DFT results

DFT-r2SCAN predicts that Au4Ba3Pd4 (space group No. 217) has an interband absorption edge of 0.45 eV, a quasi-static Q_LSPR (−ε_1/ε_2) at 633 nm of 0.16, a total solar absorptance of an opaque surface of 46 %, a T_vis of a 10 nm film of 28 % and a mean imaginary dielectric constant ε₂ due to interband transitions at wavelengths of 800 to 2500 nm of 25.
DFT-r2SCAN gives AgBiOS (space group No. 129) a conduction-band density-of-states effective mass of 0.28 m_e, a N_C (300 K) of 3.7e+18 per cm³, a CB1–CB2 separation of 0.44 eV, a hole eff. mass of 0.64 m_e, a valence-band density-of-states effective mass of 2.1 m_e and a N_V (300 K) of 7.7e+19 per cm³.
r2SCAN shifted to the HSE06 gap+SOC predicts that bismuth octaborate (space group No. 2) has an energy at which direct absorption first reaches 1 per micrometre of 5.35 eV, a computed absorption edge offset above E_g of 0.37 eV, an energy at which direct absorption first reaches 10 per micrometre of 5.50 eV, an α_dir(589 nm) of 0.00 per μm and an ideal solar cell efficiency for a 0.5 μm thick absorber with direct absorption only of 0.0 %.
r2SCAN+rVV10 gives HISeTl2 (space group No. 11) a per-atom electron population of the occupied Tl(6s) states of 1.9, a band center ε_6s − E_VBM of occupied Tl states of -4.41 eV, a per-atom electron population of the occupied Tl(6p) states of 1.0, a per-atom electron population of the occupied H(1s) states of 0.6, a band center ε_1s − E_VBM of occupied H states of -4.80 eV and a per-atom electron population of the occupied Se(4p) states of 4.4.
r2SCAN+U gives MnO12V4 (space group No. 1) a convex hull distance ΔE_hull of 70 meV/atom and a crystal density of 4.05 g cm⁻³.
DFT-r2SCAN predicts that Ru5Sc4V (space group No. 123) has a Sc 3d contribution to N(E_F) in states per eV per Sc atom of 0.34, a V 3d contribution to N(E_F) in states per eV per V atom of 0.49 and a Ru 4d contribution to N(E_F) in states per eV per Ru atom of 0.40.
DFT-r2SCAN gives CoRh2Ti3 (space group No. 123) a free-carrier plasma frequency of 3.99 eV, a square root of the mean-square Fermi velocity of 3.08 ×10⁵ m/s, a ρ_0 × λ of 10.2 ×10⁻¹⁶ Ω m², a lowest Drude plasma frequency of 2.67 eV, a maximum plasma frequency of 4.50 eV and a ρλ along the most favorable axis of 7.86 ×10⁻¹⁶ Ω m².
DFT-r2SCAN gives CuPSe3 (space group No. 136) a m* of holes parallel to the (001) plane of 1.1 m_e and a hole eff. mass (c direction) of 6.2 m_e.
DFT-r2SCAN gives Ag3AuSc (space group No. 8) a volume-normalized absorption cross section of a small nanosphere in water (400–700 nm) of 17 μm²/μm³ and a volume-normalized absorption cross section of a small nanosphere in water (700–1350 nm) of 3.7 μm²/μm³.
DFT-r2SCAN predicts that AlAu3Pd (space group No. 12) has an ε′(633 nm) of -11 and an Im(ε) at 633 nm of 12.
DFT-r2SCAN gives AlHo2Si2 (space group No. 71) a shear modulus of 66.1 GPa, a Young's modulus (Y) of 161 GPa, a Poisson's coefficient ν of 0.22, a crystal density of 6.90 g cm⁻³, a bulk modulus −V(∂P/∂V) of 95.7 GPa and a universal anisotropy factor A_U of 0.25.
r2SCAN+rVV10 gives C5H2F4N2 (space group No. 14) an average volume of carbon atoms by Bader partitioning of 7.3 Å3, an average volume of hydrogen atoms by Bader partitioning of 3.0 Å3, an average volume of nitrogen atoms by Bader partitioning of 15.6 Å3 and an average volume of fluorine atoms by Bader partitioning of 15.1 Å3.
DFT-r2SCAN gives Ir3RuY4 (space group No. 139) a position of the reflectivity dip of 430 nm and a reflectivity at the dip of 32 %.
DFT-r2SCAN gives B4PtY (space group No. 139) a N(E_F) including spin-orbit coupling of 0.18 per eV per atom and a SOC-corrected cohesive energy of 6.33 eV/atom.
DFT-r2SCAN gives GaGeTi2 (space group No. 11) a free-carrier plasma frequency of 3.36 eV, a square root of the mean-square Fermi velocity of 3.77 ×10⁵ m/s, a ρ_0 × λ of 16.9 ×10⁻¹⁶ Ω m², a lowest Drude plasma frequency of 2.64 eV, a maximum plasma frequency of 4.31 eV and a ρλ along the most favorable axis of 10.2 ×10⁻¹⁶ Ω m².
DFT-r2SCAN predicts that NbO6TiY (space group No. 14) has a per-atom electron population of the occupied O(2p) states of 4.9 and a band center ε_2p − E_VBM of occupied O states of -2.06 eV.
DFT-r2SCAN predicts that hilgardite-1A (Ca2B5O9Cl·H2O) (space group P1) has an electron band mass of 0.60 m_e.
DFT-r2SCAN gives AgSn4 (space group No. 125) a formation energy per atom of 0.2 eV/atom.
DFT-r2SCAN predicts that SnAs2O7 (space group P21/c) has an energy separation between the two highest valence bands of 0.00 eV.
DFT-r2SCAN predicts that BaGaGeIn2 (space group No. 44) has a shortest In–Ge bond length of 2.71 angstrom, a shortest Ga–Ge bond length of 2.83 angstrom and a shortest Ba–Ga bond length of 3.51 angstrom.
r2SCAN+rVV10 gives C8H8HoNO9 (space group No. 2) an average volume of nitrogen atoms by Bader partitioning of 13.4 Å3, an average volume of hydrogen atoms by Bader partitioning of 3.5 Å3, an average volume of holmium atoms by Bader partitioning of 12.5 Å3, an average volume of carbon atoms by Bader partitioning of 7.8 Å3 and an average volume of oxygen atoms by Bader partitioning of 16.1 Å3.
r2SCAN+rVV10 gives AuSeO3 (space group P-1) an EFG tensor eigenvalue V_zz for Se of -36.3 ×10²¹ V/m² and an electric field gradient asymmetry η at the selenium nucleus of 0.10.
r2SCAN+rVV10 gives NaCuThSe3 (space group Cmcm) a computed lowest direct bandgap including spin-orbit interaction of 1.83 eV.
r2SCAN+rVV10 predicts that AmFrTe2 (space group No. 166) has an average volume per atom of 42 Å3/atom.
r2SCAN+rVV10 gives LaPd2Sb2Sr (space group No. 194) an interband ε_2 at 3 eV of 7.9 and an interband ε_2 at 5 eV of 7.4.
DFT-r2SCAN gives ordered Ba0.5Sr2.5Ga2 (space group No. 12) a shear modulus of 12.1 GPa, a Young's modulus (Y) of 30.9 GPa, a Poisson's coefficient ν of 0.28, a crystal density of 3.94 g cm⁻³, a bulk modulus −V(∂P/∂V) of 23.7 GPa and a universal anisotropy factor A_U of 0.48.
r2SCAN+U gives KW6O14(PO4)2 (space group Pm) a W 5d contribution to N(E_F) in states per eV per W atom of 0.18, a P 3p contribution to N(E_F) in states per eV per P atom of 0.003 and an O 2p contribution to N(E_F) in states per eV per O atom of 0.010.
r2SCAN+U predicts that AsNiO6Ti (space group No. 163) has a K_0 of 164 GPa.
DFT-HSE06 gives C4H4Br4O4Pb3 (space group Pbcn) a computed smallest valence-to-conduction band separation at the same k-point of 4.19 eV, a computed E_g (with SOC) of 3.54 eV and a computed lowest direct bandgap including spin-orbit interaction of 3.54 eV. When C4H4Br4O4Pb3 (Pbcn) is measured, the optical gap is 3.71 eV (at an unstated temperature, from a Tauc plot of absorption).
r2SCAN+rVV10 gives K2Sb2Se3S (space group P1) an elastic stiffness C45 of 5.9 GPa, an elastic stiffness C46 of -0.9 GPa and an elastic stiffness C56 of -0.7 GPa.
r2SCAN+rVV10 shifted to the HSE06 gap gives Bi2Na3SbSr3 (space group No. 189) a static refractive index n(0) of 3.04, a high-frequency dielectric constant of 9.22, a 589 nm refractive index of 4.02, a long-wavelength birefringence of 0.013, a birefringence at 589 nm of 0.516 and an energy at which direct absorption first reaches 1 per micrometre of 1.29 eV.
DFT-r2SCAN predicts that MgRh3Ta2 (space group No. 123) has a shortest Ta–Rh bond length of 2.68 angstrom and a shortest Mg–Rh bond length of 2.73 angstrom.